Simulation summary

## Sr2HFCl2 in P-4m2, S incorporated on the Cl sublattice, 1 in 16
PBE0 results
computed widest DOS gap near the Fermi level E_F: 3.528 eV
computed electronic gap between occupied and empty levels: 2.345 eV
total magnetic moment per cell: 1 μ_B
maximum local spin moment: 0.738 μ_B

## MoVO5 in P4/n
PBEsol results
unit-cell parameter a: 6.595 Å
unit cell dimension c: 4.372 Å
D_calc: 3.962 g/cm3
mean nearest-neighbor separation: 1.726 Å
mean Mo–neighbor distance (4 nearest neighbors): 1.774 Å
observed: a = 6.608 Å